C11: theory against experiment

Cs2AgBiCl6 double perovskite (Fm-3m): lab: 42.8 GPa (single crystal, 293 K, Brillouin light scattering) | calculated: PBE0 37.1 GPa; LDA 64.6 GPa; PBEsol 48.72 GPa; r²SCAN 45.6 GPa; PBE 33 GPa
Bi2Te3 (R-3m): lab: 68.5 GPa (280 K, ultrasound); 68.47 GPa (single crystal, 300 K) | calculated: GFN1-xTB (tight binding) 90.39 GPa; MACE-MPA-0+D3(BJ) (machine-learned potential) 68.95 GPa; r²SCAN+D4 68.66 GPa; LDA 85.49 GPa; PET-OMat-S+D3(BJ) (machine-learned potential) 66.79 GPa
rock-salt PbTe (Fm-3m): lab: 107.95 GPa (single crystal, 303.2 K) | calculated: LDA 138.5 GPa; RPBE 90.1 GPa; PBE 104.8 GPa; HSE06 116 GPa; r²SCAN 115.6 GPa
rutile MnF2: lab: 101.9 GPa (295 K, average of earlier room-temperature measurements) | calculated: vdW-DF2 95.8 GPa; r²SCAN 107 GPa; PBE0 105 GPa; PBE 97 GPa; LAK 110 GPa
A15 Nb3Sn (Pm-3n): lab: 253.8 GPa (single crystal, 300 K, ultrasonic velocity) | calculated: PBEsol 232 GPa; vdW-DF-cx 237 GPa; PBE0 189 GPa; optB88-vdW 219 GPa; PBE 214 GPa
TeO2 (P43212): lab: 56.12 GPa (tetragonal, single crystal, 298 K); 55.7 GPa (single crystal); 56 GPa (paratellurite, single crystal); 53.2 GPa | calculated: PET-OMAD-S (machine-learned potential) 62.93 GPa; PBE 53.93 GPa; PBEsol 60.13 GPa
SrCu2(BO3)2 (I-42m): lab: 258 GPa (tetragonal, low temperature) | calculated: r²SCAN 242 GPa; r²SCAN and HSE06 242 GPa
C40 VSi2 (P6222): lab: 357.8 GPa (experimental value quoted from Chu et al. 1996) | calculated: r²SCAN 400.1 GPa; LDA 407.6 GPa; PBEsol 395.2 GPa; PBE 366.3 GPa; PET-OMAD-S (machine-learned potential) 359.1 GPa
zinc-blende HgSe: lab: 62.2 GPa (ultrasonic wave velocities); 59.5 GPa (300 K, 10 MHz ultrasonic pulse-echo); 61 GPa (300 K) | calculated: LDA 67.84 GPa; HSE06 62.6 GPa; PBEsol 61.4 GPa; PBE 52.3 GPa; WC 60.78 GPa
BN (P63/mmc): lab: 811 GPa (hexagonal layered, inelastic x-ray scattering); 830 GPa (hexagonal, highly oriented pyrolytic) | calculated: rVV10 859.1 GPa
samarium gallium garnet (Sm3Ga5O12): lab: 280.76 GPa (garnet, single crystal, 293 K) | calculated: r²SCAN 287 GPa
face-centered cubic La: lab: 34.5 GPa (fcc, single crystal, 298 K, metastable fcc phase) | calculated: PBEsol 42.95 GPa; r²SCAN 30.85 GPa; PET-OMat-S (machine-learned potential) 30.43 GPa; LDA 46.44 GPa; PBE 38.2 GPa
hexagonal Ti5Si3: lab: 285 GPa (hexagonal Ti5Si3, 298 K) | calculated: r²SCAN 301 GPa; HSE06 320 GPa; r²SCANh 316 GPa; LDA 310 GPa; PBE0 319 GPa
MnAl2O4 spinel (Fd-3m): lab: 271.3 GPa (single crystal, Brillouin scattering) | calculated: r²SCAN+U 273 GPa; HSE06 275 GPa; PBE 253 GPa; optB88-vdW 263 GPa; PBEsol 269 GPa
rock-salt TiN: lab: 625 GPa (cubic); 631 GPa (cubic) | calculated: PBE0 641 GPa; revTPSS 635 GPa; r²SCAN 616.5 GPa; PBE 578.5 GPa; HSE06 649 GPa
calcite CaCO3 (R-3c): lab: 144 GPa (single crystal, at 273 or 293 K); 146.26 GPa (calcite, single crystal, 298 K) | calculated: r²SCAN 160 GPa; PBEsol 156.8 GPa; PBE 144 GPa; PBE0 155 GPa; optB86b-vdW 158 GPa